With r²SCAN, we obtain for hexagonal Mn$_{3}$Ge [P6$_{3}$/mmc, no. 194] (remark: without LO-TO splitting) a highest-frequency Γ mode without LO–TO splitting of 275 cm^-1. With LDA, we obtain for orthorhombic ordered Sn$_{0.4}$Si$_{0.1}$Ge$_{0.5}$ [Imm2, no. 44] ((010) in-plane biaxial strain of -2%) a N(E) within ~0.2 eV of E$_{F}$ of 0.063 states/eV per atom, a strain-induced change in total energy of 7.935 meV per atom and an avg. in-plane stress (+ = tension) of -2.471 GPa. With r²SCAN, we obtain for triclinic TaP$_{2}$ [P$\bar{1}$, no. 2] an atomic volume of 15.9 Å3/atom. Calculations on D03 Fe$_{3}$Ge with r²SCAN+rVV10 yield a N(E) within ~0.2 eV of E$_{F}$ of 0.788 states/eV per atom, a mean Fermi speed of 3.570 10⁵ m/s, a near-E$_{F}$ spin polarization of -51.56 % and a maximum local spin moment of 2.659 μB. In experiments on Fe3Ge (Pm-3m), the ordered moment is 2.2 μB (for Fe, by magnetisation measurements). Calculations on Ge2In2STe4 [P-3m1] with SCAN+rVV10 (remark: doubtful: the cell isn't fully relaxed) yield a N(E) within ~0.2 eV of E$_{F}$ of 0.157 states/eV per atom. With MS1, we obtain for tetragonal BaAgGe$_{3}$ [I4mm, no. 107] an enthalpy of formation of -0.39 eV/atom. With SevenNet-0 (machine-learned potential), we obtain for tetragonal Ti$_{2}$Rh$_{2}$AsP [P$\bar{4}$m2, no. 115] a C$_{44}$ of 16.03 GPa, a polycrystalline Poisson's ratio ν (Hill average) of 0.443, a longitudinal sound velocity v$_{l}$ (polycrystalline) of 5.038 km s⁻¹, an isotropic aggregate V$_{S}$ of 1.618 km s⁻¹ and a Debye characteristic temperature from elastic data of 215.2 K. With DD-PBE0, we obtain for 2H-GaS a calculated electronic band gap of 2.62 eV. Experimentally, it has a band gap of 2.58 eV (2H beta layered hexagonal, 300 K, optical absorption). Calculations on cubic Li$_{3}$PSe$_{4}$ [P$\bar{4}$3m, no. 215] with r²SCAN yield an enthalpy of formation of -0.91 eV/atom. Calculations on hexagonal HfPd$_{2}$Si [P6$_{3}$/mmc, no. 194] with HSE yield a calculated electronic band gap of 0.00 eV. Calculations on orthorhombic HfZr$_{2}$Ag [Cmmm, no. 65] with r²SCAN yield an atomic volume of 21.4 Å3/atom. Calculations on Sr2SeH2 [I4/mmm] with HSE yield a calculated lowest direct band-gap energy E$_{dir}$ of 3.265 eV. Calculations on trigonal Pd$_{3}$TeS$_{3}$Se$_{2}$ [P3m1, no. 156] (same cell size and shape as Pt$_{3}$TeS$_{3}$Se$_{2}$) with HSEsol yield a N(E) within ~0.2 eV of E$_{F}$ of 0.219 states/eV per atom. Calculations on cubic LiScPtSi [F$\bar{4}$3m, no. 216] ((001) in-plane biaxial strain of -2%) with SevenNet-l3i5 (machine-learned potential) yield a strain-induced change in total energy of -0.812 meV per atom and an avg. in-plane stress (+ = tension) of 0.548 GPa. With r²SCAN, we obtain for tetragonal Ti$_{3}$MoNi$_{2}$ [P4/mmm, no. 123] a unit cell dimension a of 3.109 Å, a cell length c of 8.790 Å, a volumetric mass density of 6.977 g/cc, an average nearest-neighbour interatomic distance of 2.621 Å and an average nearest-neighbor distance around Mo (CN = 8) of 2.662 Å. With Stillinger-Weber (force field), we obtain for orthorhombic Cd$_{4}$HgS$_{4}$Te [Imm2, no. 44] ((001) in-plane biaxial strain of +1%) an atomic volume of 26.8 Å3/atom. Calculations on ZrNb3C2N2 [Pmmm] with r²SCAN yield a unit cell dimension a of 3.168 Å, a lattice constant b of 4.521 Å, a cell length c of 6.327 Å, a volumetric mass density of 7.733 g/cc and an average nearest-neighbour interatomic distance of 2.232 Å. Calculations on monoclinic SrCaAl$_{2}$Si$_{2}$O$_{8}$F$_{2}$ [C2, no. 5] (biaxially strained by -2.25% in the (010) plane, cell otherwise fixed) with r²SCAN yield a lowest Γ-point phonon frequency excluding acoustic modes (imaginary reported as negative) of 70.24 cm^-1, a mean high-frequency relative permittivity of 2.814 and a long-wavelength refractive index n$_{∞}$ averaged over polarisation directions of 1.678. With LDA, we obtain for tetragonal Sb$_{4}$AlNAs$_{4}$ [I$\bar{4}$, no. 82] a N(E) within ~0.2 eV of E$_{F}$ of 0.150 states/eV per atom. With SG4, we obtain for tetragonal Ag$_{8}$Ga [I4/mmm, no. 139] a N(E) within ~0.2 eV of E$_{F}$ of 0.278 states/eV per atom. Calculations on rhombohedral Au$_{2}$SiSb [R$\bar{3}$m, no. 166] with HSE yield an atomic volume of 20.1 Å3/atom. Calculations on monoclinic Sr$_{2}$MnZnO$_{2}$Se$_{2}$ [Cm, no. 8] with r²SCANh yield a maximum local spin moment of 4.003 μB. Calculations on monoclinic ordered YSi$_{0.75}$Ge$_{1.25}$ [C2, no. 5] with PET-OMAD-S (machine-learned potential) yield a shear modulus (VRH average) of 24.36 GPa, a VRH-averaged elastic modulus E of 66.25 GPa, a highest Γ-point phonon frequency of the simulation cell of 339.4 cm^-1, a ΔE$_{mix}$ vs. I41/amd YSi$_{2}$ and I41/amd YGe$_{2}$ of 14.83 meV per atom, a polycrystalline Poisson's ratio ν (Hill average) of 0.360 and a longitudinal sound velocity v$_{l}$ (polycrystalline) of 4.502 km s⁻¹. With GGA-PBEsol, we obtain for orthorhombic IrBiS [Pca2$_{1}$, no. 29] (remark: without LO-TO splitting) a highest-frequency Γ mode without LO–TO splitting of 343 cm^-1. When IrBiS (P213) is measured, the highest zone-centre phonon is 328.8 cm⁻¹ (single crystal, 295 K, Raman). Calculations on tetragonal Ti$_{2}$ZnGe [P4/mmm, no. 123] with HSE yield a Debye characteristic temperature from elastic data of 472.3 K. Calculations on spinel Mg$_{2}$GeO$_{4}$ with G0W0+BSE yield a refractive index n at 589 nm with electron-hole interaction of 1.761. Experiment gives it a refractive index of 1.769 (powder, at 589 nm, grain immersion in white light). Calculations on rhombohedral K$_{2}$TlPBr$_{6}$ [R$\bar{3}$, no. 148] with optPBE-vdW yield an enthalpy of formation of -1.21 eV/atom. Calculations on orthorhombic BaZrF$_{6}$ [Cmme, no. 67] ((001) in-plane biaxial strain of -1.5%) with PET-OMat-S (machine-learned potential) yield a strain-induced change in total energy of 2.283 meV per atom and an avg. in-plane stress (+ = tension) of -1.498 GPa. Calculations on tetragonal Ti$_{5}$CuAl$_{4}$ [P4/mmm, no. 123] with EAM (force field) yield an atomic volume of 16.8 Å3/atom. Calculations on WC-type VN with GGA-PBEsol yield an atomic volume of 8.4 Å3/atom. In experiments on VN (Fm-3m), the volume is 8.79 Å³/atom (diffraction). With HSE, we obtain for BaHfN2 [P4/nmm] a calculated electronic band gap of 2.28 eV. When BaHfN2 (P4/nmm) is measured, the band gap is 2.17 eV (polycrystal, optical absorption edge). Calculations on orthorhombic Cs$_{4}$Ag$_{2}$TaNbSe$_{8}$ [F222, no. 22] with GGA-PBEsol yield an average nearest-neighbor distance around Ta (CN = 4) of 2.413 Å.